{"formula": "Ba2MgF6", "sg": "P-3m1", "xc": "r2SCAN0", "formation energy from the elements [eV per atom]": -4.16}
{"formula": "TlLuSe2", "sg": "P63/mmc", "xc": "r2SCAN+rVV10", "crystallographic density Dx [g/cm3]": 8.10, "ΔE vs. competing phases [meV atom⁻¹]": -73, "cohesive energy per atom [eV per atom]": 4.61}
{"formula": "Ni4P7", "sg": "R3", "xc": "r2SCAN", "crystallographic density Dx [g/cm3]": 4.75, "ΔE vs. competing phases [meV atom⁻¹]": 181, "cohesive energy per atom [eV per atom]": 4.11, "N(EF) [per eV per atom]": 0.38}
{"formula": "Cs3LiBSe4", "sg": "P-1, #2", "xc": "PBE", "magnetization M [Bohr magnetons per atom]": 0.00}
{"formula": "Cs3MnBr5", "sg": "I4/mcm, #140", "xc": "PBE", "cell volume per atom [Å^3/atom]": 42.5, "experiment": "volume 39.83 Å³/atom (diffraction)"}
{"formula": "YIrH6", "sg": "R-3m, #166", "xc": "derived from r2SCAN and from the RPA on formation and cohesion (on PBE's orbitals)", "RPA correction to the formation energy [eV per atom]": 0.10}
{"formula": "Zn2Fe3CrO8", "sg": "R-3m, #166", "xc": "r2SCAN+U", "formation energy from the elements [eV per atom]": -1.84}
{"formula": "RbSi3As3", "sg": "Cmc21", "case": "no spin", "xc": "r2SCAN", "cell volume per atom [Å^3/atom]": 27.0}
{"formula": "CsCuMo2O8", "sg": "P-3m1, #164", "xc": "r2SCAN", "remark": "the magnetic order is undecided", "highest magnetic moment on any atom [μB]": 1.11, "μ0M [T]": 0.10, "min(E_non-FM) − EFM [meV per magnetic atom]": 0.0}
{"formula": "La3Lu5O12", "sg": "Pm, #6", "xc": "r2SCAN", "crystallographic density Dx [g/cm3]": 8.64, "ΔE vs. competing phases [meV atom⁻¹]": 38, "cohesive energy per atom [eV per atom]": 7.14}
{"formula": "MnCrS2", "sg": "Pnnm", "xc": "r2SCAN", "magnetization M [Bohr magnetons per atom]": 0.00}
{"formula": "CaLuAlO4", "sg": "I4mm", "xc": "r2SCAN", "formation energy from the elements [eV per atom]": -3.46}
{"formula": "Sr3Mn4Si2As2", "sg": "I4/mmm, #139", "xc": "r2SCAN", "cell volume per atom [Å^3/atom]": 22.7}
{"formula": "ScMn2Pt4Ga", "sg": "Cmmm", "xc": "PBE", "magnetization M [Bohr magnetons per atom]": 0.00}
{"formula": "Th2O3Se", "sg": "P4/nmm, #129", "xc": "r2SCAN+rVV10", "magnetization M [Bohr magnetons per atom]": 0.00}
{"formula": "thallium indium sulfide", "sg": "I-4m2, #119", "xc": "r2SCAN", "cell volume per atom [Å^3/atom]": 26.4, "experiment": "TlInS2 (P63/mmc): volume 23.43 Å³/atom (diffraction)"}